First-principles data

| crystal | space group | measured | method | bulk modulus [GPa] |
|---|---|---|---|---|
| In$_2$SiGeO$_7$ | Cm | - | MACE-MPA-0+D3(BJ) (machine-learned potential) | 127 |
| CoCu | Fd$\bar{3}$m | - | MEAM (force field) | 196 |
| InSc$_3$N$_4$ | P4/mmm | - | PET-OMat-S (machine-learned potential) | 182 |
| YTiO$_3$ | Pm$\bar{3}$m | YTiO3 (orthorhombic perovskite (GdFeO3 type), Pnma): bulk modulus 163 GPa (295 K, synchrotron powder XRD in diamond-anvil cell) | PET-OMat-S (machine-learned potential) | 179 |
| rutile VO$_2$ | - | VO2 (monoclinic M1, P21/c): bulk modulus 213 GPa (300 K, high-pressure powder XRD) | DFT (r2SCAN) | 245 |
| Li3Zn | Fm-3m | - | MACE-MPA-0 (machine-learned potential) | 19 |
| B2 RhAl | Pm-3m | - | DFT (r2SCAN) | 216 |
| SnC | R$\bar{3}$m | - | DFT (PBE) | 93 |